Calculated properties

K3Cu3P2 (Cmcm) was studied in r2SCAN+rVV10, where its formation energy from the elements equals -0.37 eV/atom.

Within HSE, B5 H2 In1 O10 (C2, No. 5) is found to have a calculated band gap of 6.65 eV.

Li3SbS4 (I-42m) was studied in HSE, where its cell volume per atom equals 21.8 Å³ per atom.

H3 Li2 Pd3 (I4/mmm, No. 139) was studied in r²SCAN, where its volumetric mass density equals 7.13 g/cm³, its E_hull (compound itself excluded from the hull) equals 32 meV per atom, its cohesive energy per atom equals 3.14 eV/atom and its D(EF) equals 0.11 per eV per atom.

Within derived from a calculation of effective masses (r2SCAN on HSE06+D3's structure, without spin-orbit coupling), ordered Hg0.5Cd0.5I2 (C2/m, No. 12) is found to have a mean intralayer effective mass of holes with the r²SCAN functional of 1.19 m_0.

Measurements on Cu2 O2 Sr1 (I41/amd) find a band gap of 3.3 eV (298 K). Within HSE, Cu2 O2 Sr1 (I41/amd, No. 141) is found to have a calculated band gap of 3.23 eV.

Dy2 O2 Se1 (P-3m1, No. 164) was studied in r²SCAN (remark: 4f levels left out), where its calculated Eg^dir equals 2.82 eV.

RbAu2NbS4 (I222) was studied in r2SCAN+rVV10, where its volumetric mass density equals 5.53 g/cm³, its E_hull (compound itself excluded from the hull) equals 62 meV per atom and its cohesive energy per atom equals 4.22 eV/atom.

As1 I1 S1 (P21/c, No. 14) was studied in HSE06+D3, where its cell volume per atom equals 26.9 Å³ per atom.

Within r²SCAN, Al1 Ni1 Y1 (P-62m, No. 189) is found to have a planar-surface αs of 41 %, a localised surface plasmon Q factor (−ε1/ε2) for 450 nm light of 0.25, a spectral reflectance at 450 nm of 55 % and a polarization contrast in reflectance at 450 nm of 3 points.

Be1 K1 P1 (P63/mmc, No. 194) was studied in HSE (remark: without LO-TO splitting), where its maximum zone-center phonon frequency (no LO-TO splitting) equals 616 cm-1.

Experiment gives N3 P1 Zn2 (Cmc21) a band gap of 3.8 eV (powder, 295 K, diffuse reflectance). Within HSE, N3 P1 Zn2 (Cmc21, No. 36) is found to have a calculated band gap of 4.17 eV.

Measurements on Ac1 Cl1 O1 (P4/nmm) find a volume of 21.31 Å³/atom (diffraction). Within r2SCAN+rVV10, Ac1 Cl1 O1 (P4/nmm, No. 129) is found to have a cell volume per atom of 21.2 Å³ per atom.

Cr4AlB4 (Immm) was studied in r²SCAN, where its cell volume per atom equals 8.8 Å³ per atom.

Within r2SCAN+U, Li2NiO3 (C2/m) is found to have a calculated Eg^dir of 1.93 eV.

Within HSE06+D3, Al1 Ge1 Se1 (P-3m1, No. 164) is found to have a formation energy from the elements of -0.54 eV/atom.

Cd6 In5 (P4/mmm, No. 123) was studied in r²SCAN, where its total magnetic moment per atom equals 0.00 Bohr magnetons per atom.

cubic BAs (F-43m, No. 216) (temperature: 300, mass of: B, mass: 69.7) was studied in Boltzmann equation in r2SCAN, with B's mass set to 69.7, where its relative coherence contribution to the lattice thermal conductivity at 300 K (BTE, r2SCAN, one element's mass changed) equals 0.0 %, its relative weight of four-phonon processes in the scattering of heat-conducting phonons at 300 K after changing the mass of one atomic species (r2SCAN Boltzmann transport) equals 3 %, its mean free path Λ50 at which the normalized cumulative κ_lat reaches 0.5 (r²SCAN BTE, one element's mass modified, T = 300 K) equals 113.5 nm, its κL along a at 300 K (BTE, r2SCAN, one element's mass modified) equals 110.47 W m-1 K-1, its κL along b at 300 K (r2SCAN, phonon BTE, modified mass for one element) equals 110.47 W m-1 K-1 and its κL along c at 300 K (r2SCAN BTE, mass of one atomic species changed) equals 110.47 W m-1 K-1.

Within r2SCAN, from the optical spectrum, Li3MgPd2Si2 (P-4m2) is found to have a free-carrier plasma energy of 6.92 eV.

Within r²SCAN, B3 Ba4 N6 Rb1 (Im-3m, No. 229) is found to have a total magnetic moment per atom of 0.00 Bohr magnetons per atom.

Li1 P4 Ti3 (R-3m, No. 166) was studied in phonons alone in PBEsol, at 300 K, where its electron λ_mfp(300 K) equals 3.5 nm.

Within DD-r2SCANH with spin-orbit coupling, Li1 Na2 Nb1 O4 (P2/c, No. 13) is found to have a calculated band gap of 7.14 eV.

Ga1 Sr1 (P63/mmc, No. 194) (without spin polarization) was studied in r²SCAN, where its volumetric mass density equals 4.02 g/cm³, its cohesive energy per atom equals 2.69 eV/atom and its D(EF) equals 0.643 per eV per atom.

Within r²SCAN, N2 P1 Rb1 (I-42d, No. 122) is found to have a cell volume per atom of 13.1 Å³ per atom.

Within r²SCAN, PrH3 (I4/mmm) is found to have a formation energy from the elements of -0.61 eV/atom.

Within B3LYP, B1 Nb2 (Cmcm, No. 63) is found to have a calculated band gap of 0.00 eV.

Within r²SCAN, Au1 In2 Sr1 (Cmcm, No. 63) is found to have a 300 K resistivity of 8-nm-wide square nanowires calculated with the r²SCAN functional of 40.4 μΩ-cm.

Within PBEsol, at 300 K with vibrations, Tm4RuHg2Tl (P4/mmm) is found to have a PBEsol volume at 300 K including vibrational effects of 22.65 Å³ per atom.

Ca3 In2 N4 (Pnnm, No. 58) was studied in r²SCAN, where its calculated Eg^dir equals 1.03 eV.

Ba1 Bi2 Li2 S2 (R-3m, No. 166) was studied in r2SCAN+rVV10, where its total magnetic moment per atom equals 0.00 Bohr magnetons per atom.

Br4 Se5 Zn7 (I-4m2, No. 119) was studied in r2SCAN+rVV10, where its cell volume per atom equals 24.7 Å³ per atom.

Within a constant relaxation time in r2SCAN with spin-orbit coupling, CsK2As (Fm-3m) (temperature: 600, doping: 21) is found to have a Seebeck coefficient at 600 K and an electron concentration of 10²¹ cm⁻³ in the constant relaxation time approximation of -59 uV/K and a S (p-type, 10²¹ cm⁻³, 600 K, constant τ) of 184 uV/K.